Calculated properties

1. gallium antimonide, at 8 GPa: PET-MAD-S 1.6 (machine-learned potential) volume 25.6 Å^3/atom
2. cristobalite-type boron arsenate, at 2.5 GPa: PET-OMat-S (machine-learned potential) volume 11.5 Å^3/atom; vs experiment: BAsO4 (I-4) at ambient pressure: volume 11.26 Å³/atom (diffraction)
3. GaBPSb in P3m1, #156, -1.5% uniaxial strain parallel to [0001]: DFT-PBEsol volume 18.7 Å^3/atom
4. rock-salt BaS in Fm-3m: DFT-PBEsol volume 31.7 Å^3/atom; vs experiment: volume 32.58 Å³/atom (diffraction)